Task: estimate the PBEsol+D3(BJ) result for Sr4GaSi3 (space group Pmm2) (+1% uniaxial strain along [001]).
Answer: average DOS within approximately ±0.2 eV of the Fermi level 0.382 states/eV per atom

Task: estimate the OFR2 result for C4 Hf5 S1 (space group R-3m).
Answer: average DOS within approximately ±0.2 eV of the Fermi level 0.419 states/eV per atom

Q: What does optB88-vdW give for Pt6 Sn1 Ta1 (space group P4/mmm)?
A: The average DOS within approximately ±0.2 eV of the Fermi level is 0.567 states/eV per atom.

Q: What does HSE06 give for CoPt3 (space group P4/nmm) (remark: doubtful: it relaxed to a cell whose proportions differ from the given one's by over 8%)?
A: The average DOS within approximately ±0.2 eV of the Fermi level is 0.664 states/eV per atom, the spin polarization P close to the Fermi level is -64.90 % and the largest on-site spin moment is 2.265 Bohr magnetons.
In the lab, CoPt3 (Pm-3m) shows an ordered moment of 1.64 μB (for Co, polarized neutron diffraction).

Q: What does PBEsol give for CuInSn2O6 (space group R3)?
A: The average DOS within approximately ±0.2 eV of the Fermi level is 0.707 states/eV per atom.

Task: estimate the r2SCAN result for Co2NiCu2Al5 (space group Cm) (on the lattice of Ru2NiCu2Al5).
Answer: average DOS within approximately ±0.2 eV of the Fermi level 0.466 states/eV per atom

Task: estimate the rSCAN result for Ge1 Ir1 Mn1 Mo1 (space group F-43m) (remark: doubtful).
Answer: average DOS within approximately ±0.2 eV of the Fermi level 0.306 states/eV per atom, average band velocity magnitude at EF 3.289 10⁵ m/s, spin polarization P close to the Fermi level 79.10 % and largest on-site spin moment 3.132 Bohr magnetons

Task: estimate the rSCAN result for Co1 Ge2 Ni1 Si2 (space group R3m).
Answer: average DOS within approximately ±0.2 eV of the Fermi level 0.188 states/eV per atom

Task: estimate the LDA result for C1 Co2 (space group Pnnm) (uniaxial [001] strain of -1.6%).
Answer: average DOS within approximately ±0.2 eV of the Fermi level 0.959 states/eV per atom

Q: What does HSE06 give for Ni4 Sc1 Zn1 (space group F-43m)?
A: The average DOS within approximately ±0.2 eV of the Fermi level is 0.392 states/eV per atom.

Q: What does sX-LDA give for InSnSb (space group F-43m)?
A: The average DOS within approximately ±0.2 eV of the Fermi level is 0.628 states/eV per atom and the average band velocity magnitude at EF is 9.841 10⁵ m/s.

Q: What does LDA+SOC give for B1 C1 Fe1 Nb1 (space group P4/nmm)?
A: The average DOS within approximately ±0.2 eV of the Fermi level is 0.593 states/eV per atom, the largest on-site spin moment is 1.361 Bohr magnetons and the maximum absolute local orbital moment is 0.035 Bohr magnetons.